## TlI (thallous iodide), two-dimensional structure
SCAN results
calculated direct gap Eg,dir: 3.041 eV

## KLaSn2O6 (P4/mmm)
SevenNet-l3i5 (machine-learned potential) results
G_Hill: 81.37 GPa
Young's modulus E in the Hill approximation: 206.0 GPa
ν_VRH: 0.266
speed of sound (longitudinal, polycrystalline): 6.448 km/s
S-wave velocity of the polycrystalline material: 3.641 km/s
Debye temperature ΘD from the average sound velocity: 502.3 K

## WMoSe2Te2 (P21/m), +2.25% [100] uniaxial strain
PBE+D3(BJ) results
mean atomic volume: 22.7 Å³ per atom

## InGa7Se4S4 (Cm), +1% [010] uniaxial strain
PBE+D3 results
strain energy per atom: 0.550 meV atom⁻¹
longitudinal stress in uniaxial tension (+) or compression (−): 0.729 GPa

## SnGe2SiO8 (C2/m), +3% (001) biaxial strain
MACE-MPA-0 (machine-learned potential) results
mean atomic volume: 10.2 Å³ per atom

## K3Br2I (I4/mmm)
MACE-MPA-0 (machine-learned potential) results
G_Hill: 6.09 GPa
Young's modulus E in the Hill approximation: 15.63 GPa
elastic tensor component C11: 19.58 GPa
elastic tensor component C12: 11.16 GPa
elastic tensor component C13: 5.12 GPa
elastic tensor component C33: 26.39 GPa

## BP (boron monophosphide), two-dimensional structure
PBE+D3(BJ) results
in-plane ⟨Y2D⟩: 139.3 N/m

## Cu4SiCS6 (C2)
optB88-vdW results
remark: doubtful: it includes the strain energy of another functional's geometry
ΔHf: -0.21 eV atom⁻¹

## KTaS3 (R3c)
vdW-DF-cx results
mean atomic volume: 22.5 Å³ per atom

## PbHgSSe (R3m)
DFT (PBEsol) results
cell parameter a: 4.115 angstrom
c: 19.76 angstrom
density ρ: 8.916 g/cm³
mean NN distance: 2.837 angstrom
shortest Se nearest-neighbour distance: 2.852 angstrom
distance from selenium to the furthest atom in its first coordination sphere: 3.012 angstrom

## fcc copper
DFT (PBEsol) results
density of electronic states g(E) within roughly 0.2 eV on either side of the Fermi level: 0.296 states/eV per atom
mean carrier speed at the Fermi energy: 10.98 10⁵ m/s
melting point: 1433 K
observed: melting point 1083.4 °C (cubic)

## NbNBr (Pmn21), +1.5% [100] uniaxial strain
r2SCAN+D3(BJ) results
mean atomic volume: 21.4 Å³ per atom

## PbSi3C4 (Amm2)
GFN1-xTB (tight binding) results
electron effective mass: 0.38 m0

## In3BN4 (Cmc21)
DFT (PBE) results
min. optical phonon freq. at Γ (imag. as negative): 73.68 cm^-1

## Ge2Si5C5 (Cm), pressurized to 12 GPa
r2SCAN meta-GGA results
remark: doubtful: the cells may differ in a second way, such as a distortion that only some of them made, so their differences needn't come from the stated change
mean atomic volume: 12.0 Å³ per atom

## BaSrZrTiO6 (Pmm2)
DFT-LDA results
mean atomic volume: 13.1 Å³ per atom

## Y2ScAsN4 (Pmm2), pressurized to 8 GPa
HSEsol results
calculated VBM–CBM gap: 0.00 eV

## L12 TiPd3
DFT (PBEsol) results
cell parameter a: 3.869 angstrom
density ρ: 10.53 g/cm³
mean NN distance: 2.736 angstrom
observed: a = 3.82 Å (diffraction)

## MgZrBi2 (R-3m), +1% [0001] uniaxial strain
DFT-LDA results
density of electronic states g(E) within roughly 0.2 eV on either side of the Fermi level: 0.468 states/eV per atom
mean carrier speed at the Fermi energy: 4.726 10⁵ m/s

## ZrTi2VSi8 (Pmm2)
rSCAN results
density of electronic states g(E) within roughly 0.4 eV on either side of the Fermi level: 0.372 states/eV per atom

## WSe3 (tungsten triselenide) (P4/nmm)
DFT (PBEsol) results
density ρ: 5.218 g/cm³
mean NN distance: 2.341 angstrom
cell parameter a: 6.644 angstrom
c: 6.067 angstrom
average distance from the Se site to its first coordination shell: 2.393 angstrom

## Al2PBi (R-3m)
DFT (PBEsol) results
density ρ: 5.960 g/cm³
mean NN distance: 2.644 angstrom
cell parameter a: 3.690 angstrom
c: 20.84 angstrom
average distance from the Bi site to its 6 nearest neighbors: 3.005 angstrom

## GaAl2As3 (P3m1)
DFT (PBEsol) results
density ρ: 4.220 g/cm³
mean NN distance: 2.456 angstrom
cell parameter a: 4.014 angstrom
c: 9.828 angstrom
average distance from the As site to its 4 nearest neighbors: 2.458 angstrom

## Ga4AlAs5 (I-4)
DFT (PBEsol) results
electron effective mass: 0.04 m0

## wolframite-type gallium orthotantalate
DFT (PBEsol) results
electron effective mass: 0.91 m0

## VAlO3 (R3c), ferromagnetically ordered
DFT (PBEsol) results
magnetic moment per atom: 0.40 μ_B/atom

## CsRbH2 (P4/mmm)
TPSS results
hole effective mass mh* harmonically averaged over directions: 0.801 m0

## MoVS2Te2 (P3m1)
DFT-LDA results
density of electronic states g(E) within roughly 0.2 eV on either side of the Fermi level: 0.472 states/eV per atom
spin polarization near the Fermi level: -29.97 %
maximum atom-resolved spin moment: 0.444 Bohr magnetons

## NaLiTa2O6 (Fm-3m), pressurized to 2.5 GPa
DFT (PBEsol) results
remark: without LO-TO splitting
highest optical phonon frequency at Γ: 1003 cm^-1

## Ge13Si3 (Cm)
HSE06@PBE results
calculated VBM–CBM gap: 0.70 eV

## NiSnNb2O8 (C2/m), under biaxial strain of +1% in the (001) plane, other dimensions fixed
PBE+U results
electron effective mass: 1.71 m0

## sinoite (disilicon dinitride oxide), +2% [100] uniaxial strain
PET-OMat-S (machine-learned potential) results
mean atomic volume: 12.3 Å³ per atom
observed: unstrained Si2N2O (Cmc21): volume 11.76 Å³/atom (diffraction)